PW91 predicts that hexagonal ZrNiP (P-62m, hexagonal) (remark: doubtful: it includes the strain energy of another functional's geometry) has a formation energy of -1.07 eV/atom.

SevenNet-0 (machine-learned potential) gives cubic Na2YAuCl6 (Fm-3m, cubic) a formation energy of -1.52 eV/atom.

DFT (PBEsol) gives monoclinic Rb3TaNb2O9 (Cm, monoclinic) a formation energy of -2.61 eV/atom.

rVV10 predicts that WMo3S2Se6 (P3m1) has a formation energy of -0.65 eV/atom.

r2SCAN meta-GGA gives RuIrGeSi (P21) a formation energy of -0.38 eV/atom.

SCAN predicts that LaYAl2O6 (I-42m) (remark: doubtful: it includes the strain energy of another functional's geometry) has a formation energy of -3.71 eV/atom.

PET-OMat-S (machine-learned potential) predicts that tetragonal Au2PbGeSe4 (I-4, tetragonal) has a formation energy of -0.14 eV/atom.

Experimentally, FeB (Pnma) has a formation enthalpy of -0.369 eV/atom (powder, 298 K). rev-vdW-DF2 predicts that tetragonal FeB (I41/amd, tetragonal) has a formation energy of -0.40 eV/atom.

As measured, LiPb (ζ) has a formation enthalpy of -61.2 kJ/mol, or -0.317 eV/atom. PET-MAD-S 1.6 (machine-learned potential) predicts that orthorhombic LiPb (Fdd2, orthorhombic) has a formation energy of -0.25 eV/atom.

DFT (PBE) gives tetragonal Ho2NiGa10 (I4/mmm, tetragonal) a formation energy of -0.35 eV/atom.

PET-OMat-S (machine-learned potential) predicts that rhombohedral Zn5S4Se (R3m, rhombohedral) has a formation energy of -0.79 eV/atom.

DFT-LDA gives a freestanding sheet of ZrSnSe4 a formation energy of -0.73 eV/atom.

SevenNet-l3i5 (machine-learned potential) gives Mo2HfCN2 (I4/mmm) a formation energy of -0.54 eV/atom.

DFT-LDA gives rhombohedral PbSi4Ge5 (R3m, rhombohedral) a formation energy of 0.13 eV/atom.

DFT (PBE) gives orthorhombic Al4PAs3 (Pmm2, orthorhombic) a formation energy of -0.52 eV/atom.

r2SCAN meta-GGA gives orthorhombic Ge2BiGa3S8 (C222, orthorhombic) (remark: doubtful: it includes the strain energy of another functional's geometry) a formation energy of -0.32 eV/atom.

MACE-MPA-0 (machine-learned potential) predicts that Li2Ga2SiGe3O12 (P1) has a formation energy of -2.11 eV/atom.

MACE-MPA-0 (machine-learned potential) predicts that tetragonal Sr2HfPbO6 (I4/m, tetragonal) has a formation energy of -2.70 eV/atom.

PET-OMat-S (machine-learned potential) predicts that monoclinic Al3AsSb2 (Cc, monoclinic) has a formation energy of -0.24 eV/atom.

SevenNet-l3i5 (machine-learned potential) gives rhombohedral CuTlF4 (R-3m, rhombohedral) a formation energy of -1.59 eV/atom.

r2SCAN meta-GGA gives orthorhombic MnVO4 (Cmmm, orthorhombic) (remark: doubtful: it includes the strain energy of another functional's geometry) a formation energy of -2.36 eV/atom.

DFT (PBE) gives monoclinic PtHgSe2 (C2/m, monoclinic) a formation energy of -0.26 eV/atom.

r2SCAN meta-GGA gives tetragonal Mn3IrO (P-4m2, tetragonal) (remark: doubtful: it includes the strain energy of another functional's geometry) a formation energy of -0.77 eV/atom.

DFT (PBE) gives orthorhombic KBiSn2O6 (Amm2, orthorhombic) (remark: doubtful: it includes the strain energy of another functional's geometry) a formation energy of -1.35 eV/atom.

DFT-LDA predicts that monoclinic Sc2AlN3 (C2/m, monoclinic) (remark: doubtful: it includes the strain energy of another functional's geometry) has a formation energy of -2.05 eV/atom.

PBEsol+D3 gives orthorhombic Li4BaMgSi2 (Pmm2, orthorhombic) (remark: doubtful: it includes the strain energy of another functional's geometry) a formation energy of -0.24 eV/atom.

As measured, SnO2 (tetragonal, P42/mnm) has a formation enthalpy of -580.7 kJ/mol, or -2.006 eV/atom (298 K). DFT (PBE) gives monoclinic SnO2 (C2/c, monoclinic) a formation energy of -1.39 eV/atom.

rVV10 gives WVS2Te2 (P3m1) (remark: doubtful: it includes the strain energy of another functional's geometry) a formation energy of -0.45 eV/atom.

DFT-LDA predicts that Zr2AlC MAX phase (P63/mmc) (remark: doubtful: it includes the strain energy of another functional's geometry) has a formation energy of -0.71 eV/atom.

DFT (PBE) gives LaAg2 (P6/mmm) a formation energy of -0.27 eV/atom.

BLYP gives trigonal Pb3SrNb2O9 (P-3m1, trigonal) (remark: doubtful: it includes the strain energy of another functional's geometry) a formation energy of -2.24 eV/atom.

MACE-MPA-0 (machine-learned potential) gives orthorhombic ZrFeH2 (Cmmm, orthorhombic) a formation energy of -0.27 eV/atom.